Compound	Space group	Case	Method	Remark	Ionization potential (IP) [eV]	measured
Ga2GeTe	R3m	(11-20) surface, 4.2 Å film	DFT-PBE	-	4.90	-
titanium disulphide(110) slab	#29	12.7 Å thin film	HSE03	-	5.85	-
sinoite (disilicon dinitride oxide)	-	(110) surface, 9.4 Å thin film	DFT-PBE	-	6.92	-
silicon(IV) oxide	-	thin film exposing the (0001) face, thickness ~7 Å, S replacing the outermost O atoms	DFT-PBE	-	7.13	-
InGaAs2(11-20) slab	#156	4.2 Å thin film	HSE03	-	5.74	-
Mg2Be4P3N(010) slab	#8	7.0 Å thin film	HSE06@PBE	-	5.24	-
hafnium zirconate(110) slab	#88	3.6 Å thin film	DFT-PBEsol	-	6.13	-
Li2ScBiS4(010) slab	#12	9.5 Å thin film	SCAN	-	5.34	-
KSbS2(001) slab	#15	14.8 Å thin film	DFT-r2SCAN	-	4.93	-
fluorite-type plumbous fluoride(111) slab	-	6.8 Å thin film	DFT-PBEsol	-	6.49	-
cadmium dichloride	-	ultrathin sheet	DFT (LDA)	-	8.07	-
WRe2S3Se3	-	sheet	DFT-PBE	doubtful	4.46	-
GaAlP2(11-20) slab	#160	9.6 Å thin film	PW91	-	5.58	-
α-germanium(II) selenide	#62	ultrathin sheet, 3 ML	rev-vdW-DF2	-	4.72	GeSe (orthorhombic layered, Pnma): ionisation energy = 5.48 eV (XPS)
GaAlN2	-	thin film exposing the (11-20) face, with a thickness of about 8 Å	r2SCAN+rVV10	-	5.96	-
Cd2ZnTe3(100) slab	#119	6.8 Å thin film	PBE+D3(BJ)	-	5.21	-